Calculated properties

According to DFT-r2SCAN, Ba3In2O6 in I4/mmm (under biaxial strain of -0.8% in the (001) plane) (remark: doubtful) has a reflectance at 589 nm of 16.66 %.
According to PBEsol+D3, C6F8O4 in P-1 (under an applied pressure of 3 GPa) has a volume of 9.9 Å³/atom.
According to SevenNet-0 (machine-learned potential), Cr3WTi2C6 in C2/m has a shear modulus (Hill average) of 52.89 GPa, a Young's modulus (Hill average) of 147.8 GPa, a Poisson's ratio (Hill average) of 0.398, a longitudinal speed of sound in a polycrystal of 6.446 km/s, a transverse speed of sound in a polycrystal of 2.659 km/s and an elastic Debye temperature of 424.6 K.
According to HSE12s, TiAg in Fd-3m has a net magnetic moment of 1.00 μB/atom.
According to DFT-HSE06, Y3ScO6 in R3 (+0.8% uniaxial strain along [0001]) has a volume of 13.7 Å³/atom.
When SrO (Fm-3m) is measured, the volume is 17.18 Å³/atom (diffraction). At the vdW-DF2 level, rock-salt SrO in Fm-3m shows a volume of 18.4 Å³/atom.
At the HSE06+D3(BJ) level, C50H56F4N4O2 in P-1 (remark: doubtful: the cell isn't fully relaxed) shows a computed band gap of 0.79 eV.
According to DFT-r2SCAN, La2ScNi9 in R-3m (at the lattice parameters of La2YNi9) has a mean distance to the nearest neighbour of 2.537 Å and a mean distance from the Sc site to its 20 nearest neighbours of 3.082 Å.
According to RS-DDH, C4H10N4O2 in P-1 (under an applied pressure of 4 GPa) has a computed band gap of 8.16 eV.
According to SCAN, Sr4Sb2O in I4mm has a mean electron effective mass of 0.24 m_e.
At the RPA@r2SCAN level, HfFeRhTl in F-43m shows a formation energy of -0.19 eV/atom.
At the r2SCAN-L level, Mg2MnPN4 in Fmm2 (remark: doubtful: it includes the strain energy of another functional's geometry) shows a formation energy of -0.80 eV/atom.
According to DFT-PBEsol, SrCuBr4 in I4/mcm (remark: doubtful) has a volume of 28.4 Å³/atom.
At the DFT (LDA) level, TiMnRh2 in P4/mmm (remark: not the ground state; doubtful: it relaxed to a cell whose proportions differ from the given one's by over 8%) shows a computed band gap of 0.00 eV.
At the optB88-vdW level, Co4PtAl5 in P4/mmm (remark: doubtful: it includes the strain energy of another functional's geometry) shows a formation energy of -0.67 eV/atom.
According to MACE-MPA-0 (machine-learned potential), Ti2Co3NiSiGe3 in P1 (uniaxial strain ∥ [100]: +1%) has a volume of 13.9 Å³/atom.
At the PET-MAD-S 1.6 (machine-learned potential) level, Rb2Cd2SbBi in P4mm (at the lattice parameters of Rb2Cd2AsBi) shows a bulk modulus of 29 GPa.
According to vdW-DF-C09, Sr2LaTaO6 in R-3 has a formation energy of -3.39 eV/atom.
According to DFT-r2SCAN, Ga2AlB2N5 in R3m has a hole mass (harmonic mean over directions) of 0.697 m_e.
According to DD-RSH-CAM, Ba2AlO3Br in P4/nmm has a computed band gap of 5.92 eV.
According to PET-OMAD-S (machine-learned potential), MoPd in R-3m has a volume of 14.8 Å³/atom.
At the DFT-r2SCAN level, AuInS2 in Pna2_1 shows a median energy of the optical transitions of 5.244 eV.
According to vdW-DF3-opt2, Ir8Ag in I4/mmm has a density of states within about 0.2 eV of the Fermi level of 1.143 states/eV per atom.
According to DFT-HSE06, BaAg2SiSe2Te2 in Fmm2 (uniaxial strain ∥ [001]: +3%) has a longest distance from Si to its first shell of neighbours of 2.513 Å and a mean transverse strain of -0.826 %.